We ran PBE+D3(BJ) on a sheet of TeCrO6 in Pm (2 layers) (remark: doubtful) and found that its calculated smallest direct gap is 0.652 eV.
We ran DFT-PBEsol on the (0001) surface of beta-Si3N4 in P63/m (4.4 Å film) and found that its calculated smallest direct gap is 1.308 eV. Experimentally, bulk Si3N4 (c (cubic), Fd-3m) has a band gap of 4.8 eV.
When the (110) surface of chalcopyrite MgSiAs2 in I-42d (4.2 Å film) is calculated with HSEsol, the calculated smallest direct gap is 1.916 eV. As measured, bulk MgSiAs2 (I-42d) has an optical gap of 1.83 eV (at an unstated temperature).
When an isolated sheet of MoSeTe in P3m1, no. 156 (2 monolayers) is calculated with SCAN, the calculated smallest direct gap is 0.857 eV.
When ZrSSe(110) surface in Imma, no. 74 (film thickness 8.0 Å) is calculated with DFT-PBE, the calculated smallest direct gap is 0.483 eV.
We ran WC on the (001) surface of Li4PH in I41/a (6.0 Å film) and found that its calculated smallest direct gap is 1.671 eV.
When zinc-blende boron phosphide(110) surface (film thickness 20.9 Å) is calculated with HSE06@PBE, the calculated smallest direct gap is 2.303 eV. In experiments on BP (F-43m), the smallest direct gap is 4.25 eV (film, photo- and electroreflectance).
We ran PBE+D4 on Ga3PAs2 in Imm2 and found that its calculated smallest direct gap is 0.589 eV.